First-principles data

According to HSE, SnGe3SeTe3 [Pm] (-1.5% biaxial strain in the (001) plane) has a calculated minimum direct band gap of 0.739 eV.
According to HSE, Ag2B [Pnnm] (on the lattice of Pt2B) has a density of states within about 0.2 eV of the Fermi energy of 0.433 states/eV per atom.
At the PET-MAD-S 1.6 (machine-learned potential) level, PbGe3Si [Imm2, no. 44] (+3% [010] uniaxial strain) shows a mean atomic volume of 26.1 A^3/atom.
According to MACE-MPA-0 (machine-learned potential), NiZn2Si [I4/mmm] has a softest optical mode frequency at q = 0 (negative if unstable) of 97.84 cm⁻¹.
At the r²SCAN level, VTaC [R3m, no. 160] shows a mean atomic volume of 12.5 A^3/atom.
According to HSE, InGaZnO4 [R3m, no. 160] (external pressure of 2.5 GPa) has a calculated bandgap of 3.08 eV. Experimentally, InGaZnO4 (R-3m) at ambient pressure has a band gap of 3.27 eV (powder, optical gap).
According to PET-OMAD-S+D3(BJ) (machine-learned potential), InSbS3 [Pmn21, no. 31] has a bulk elastic modulus of 30 GPa.
At the r²SCAN level, SrMgCuSi2 [I-4m2, no. 119] (using the SrMgAuSi2 cell parameters) shows a calculated bandgap of 0.00 eV.
According to GW (G₀W₀@HSE06), SrScAgS3 [Cmcm] has a calculated minimum direct band gap of 3.028 eV.
At the r²SCAN level, Mn3Co [P63/mmc, no. 194] (remark: doubtful: a missing or small moment may come from starting with too little spin, or none) shows a density of states within about 0.2 eV of the Fermi energy of 1.114 states/eV per atom.
According to GGA-PBEsol, SrCa4O5 [C2/m, no. 12] has a mean atomic volume of 14.2 A^3/atom.
At the r²SCAN level, CaRh3SnGe [P-6m2] shows a bulk elastic modulus of 135 GPa.